Formula  Space group  Case  Method  Remark  Result  experimental value
V2PdCu  P4/mmm  -  DFT (r2SCAN)  -  a-axis lattice constant 3.631 Å; lattice constant c 3.971 Å  -
K2MgH3F  Immm  -  hybrid DFT (HSE06)  -  calculated minimum direct energy gap 5.007 eV; hole effective mass m_h* harmonically averaged over directions 1.593 m₀  -
MnPdNiGa  I-4m2  -  PET-OMat-S (machine-learned potential)  -  volume per atom 13 Å3/atom  -
Pd3TlH  Pm-3m  neutral Pd vacancy, 40-atom cell, from the pure elements  PET-OMat-S (machine-learned potential)  -  ΔE_f 0.8 eV  -
Al3PAs2  I-4m2  neutral H interstitial, 30-atom cell, from the pure elements  DFT (LDA)  doubtful: it includes the strain energy of another functional's geometry  ΔE_f 1.7 eV  -
CsRbZn2P2  P-3m1  (11-20) surface, 6.1 Å film  DFT (r2SCAN)  -  ionization potential 3.5 eV  -
Pb4ZnCdSn2Te8  I4/mmm  -  DFT-PBEsol  -  calculated energy gap 0.0 eV  -
CaAuIn2  Cmcm  (110) surface, 8.4 Å film  HISS+SOC  -  calculated energy gap 0.0 eV  bulk CaAuIn2 (Cmcm): band gap = 0 eV (metallic, no gap)
Y3Zn9Al2  C2/m  neutral Y antisite on the Al site, 28-atom cell, from the pure elements  DFT (r2SCAN)  -  ΔE_f 1.3 eV  -
orthorhombic BeSiN2  Pna21  S substituting for N (site 2 of 2), 1 in 32  r2SCAN0  -  calculated largest energy gap near the Fermi level 3.801 eV; calculated HOMO-LUMO gap 3.297 eV; cell spin magnetic moment 1 μB; largest on-site spin moment 0.152 μB  -
Nb2FePd  P4/mmm  -  MACE-MPA-0 (machine-learned potential)  -  G_VRH 44.51 GPa; Hill-averaged Young's modulus 123.2 GPa; stiffness matrix element C11 223.5 GPa; stiffness matrix element C12 151.6 GPa; stiffness matrix element C13 139.9 GPa; stiffness matrix element C33 277.6 GPa  -
BeAg2SnTe4  I-42m  (100) surface, 6.1 Å film  hybrid DFT (HSE06)  -  ionization potential 5.6 eV  -
La4CoCl5  C2/m  -  hybrid DFT (HSE06)  -  ΔE_f -1.8 eV atom⁻¹  -
Ta10Ge7  P-31m  Sn at the Ge position (6-fold site), 1 in 14  DFT (r2SCAN)  -  a-axis lattice constant 7.774 Å; lattice constant c 5.442 Å; ⟨d⟩ from the doped site to its 6 NNs 2.660 Å; relative variation of the volume per atom 1.583 %  -
Na2Li2NpO5  Cm  (010) surface, 9.0 Å film  PBEsol+U  -  largest on-site spin moment 1.018 μB  -
W3Mo2Ge2Si8  C2/m  (110) surface, 7.8 Å film  DFT (LDA)  doubtful: it includes the strain energy of another functional's geometry  surface formation energy 2.7 J/m²  -
CoNiSn4  R-3m  (11-20) surface, 4.3 Å film  r2SCAN+rVV10  doubtful: it includes the strain energy of another functional's geometry  surface formation energy 1.1 J/m²  -
YbZnSn  P6_3mc  (10-10) surface, 11.9 Å film  PET-OMat-S (machine-learned potential)  -  surface formation energy 0.8 J/m²  -
La2CuZn4Al3  P-4m2  neutral Zn vacancy (site 2 of 3), 30-atom cell  r2SCAN+SOC  -  electronic DOS in a window of about ±0.4 eV centered on the Fermi energy 0.508 states/eV per atom  -
Ag4CuZn5  P4/mmm  (110) surface, 8.4 Å film  r2SCAN+SOC  -  work function Φ 4.5 eV  -
Cs2H2SSe  P-1  -  PBEsol+SOC  -  hole effective mass m_h* harmonically averaged over directions 0.974 m₀  -
MgRuO4  -  thin (001)-oriented layer, about 10 Å thick (on the ordered crystal's own axes), with S for the outermost O  hybrid DFT (HSE06)  doubtful  E_vac − E_CBM 5.6 eV  -
rock salt PuSb  -  (001) surface, 15.4 Å film  MACE-MPA-0 (machine-learned potential)  -  surface formation energy 0.6 J/m²  -
Zr3Ir2RhAl3  P-62m  -  DFT (r2SCAN)  -  calculated energy gap 0.0 eV  -
Sc4FeRh3  I4/mmm  (100) surface, 4.5 Å film  DFT-PBEsol  -  magnetic moment per atom 0.2 μB/atom  -
HfTi3O8  Cm  -  SCAN+rVV10  -  calculated largest energy gap near the Fermi level 2.707 eV; calculated HOMO-LUMO gap 2.707 eV  -
beta1-Cu3Al  -  Cd at the Al position, 12.5% Cd  DFT-PBEsol  -  electronic DOS in a window of about ±0.4 eV centered on the Fermi energy 0.272 states/eV per atom  -
BaLa3Sr4Zn2  Amm2  -  DFT (r2SCAN)  -  ΔE_f -0.1 eV atom⁻¹  -
LaScTl2Se4  P2/m  -  r2SCAN0  -  calculated largest energy gap near the Fermi level 2.487 eV; calculated HOMO-LUMO gap 2.487 eV  -
BaCaAl4O8  Pm  -  DFT (r2SCAN)  -  ΔE_f -3.3 eV atom⁻¹  -
Al7P6As  Imm2  Mg at the Al position (site 1 of 4), 1 in 14  DD-RSH-CAM  doubtful  cell spin magnetic moment 0.000 μB; largest on-site spin moment 0.000 μB  -
KCrSeTe  R3m  (11-20) surface, 3.9 Å film  DFT-PBEsol  -  work function Φ 3.7 eV  -